DFT results

Formula & Symmetry & System & Method & Remark & Electron affinity [eV] & measured \\
\hline
GaAl2As3 & Imm2 & (010) surface, 12.2 Å film & DFT (LDA) & - & 4.33 & - \\
orthorhombic GeSe & - & 2D sheet, 1 ML & rev-vdW-DF2 & - & 3.54 & GeSe (Pnma): electron affinity = 4.27 eV (ionisation energy less the band gap) \\
ordered PbSe$_{0.5}$Te$_{0.5}$ & R$\bar{3}$m & (11$\bar{2}$0) face, 8.8 Å thick film & HSE03 & - & 3.68 & - \\
MoSTe & - & neutral S vacancy in a sheet, under +1% of biaxial strain in its plane, 36-atom cell & DFT-HSE06 & doubtful & 3.57 & - \\
zincblende BeTe & - & (110) face, 13.9 Å thick film & HSE06@PBE & - & 3.40 & - \\
AlSb & - & (110)-cut slab, with a thickness of about 9 Å & DFT-r2SCAN & - & 4.18 & - \\
Ga$_{2}$AlAs$_{3}$ & P3m1 & (11$\bar{2}$0) face, 4.0 Å thick film & DFT-PBEsol & - & 3.75 & - \\
CdZn$_{2}$Se$_{3}$ & P6$_{3}$mc & (10$\bar{1}$0) face, 7.1 Å thick film & HSE06@PBE & - & 3.76 & - \\
Li2GeO3 & Cmc21 & (100) surface, 9.6 Å film & HSE06@PBE & - & 2.00 & - \\
B4 MgSe & - & (11$\bar{2}$0) face, 6.3 Å thick film & PW91 & - & 2.99 & - \\
Sc$_{2}$InN$_{3}$ & Immm & (001) face, 19.4 Å thick film & DFT (LDA) & - & 3.25 & - \\
MgAl$_{2}$H$_{8}$ & P$\bar{3}$m1 & 2D sheet, number of layers: 3 & DFT (LDA) & - & 3.54 & - \\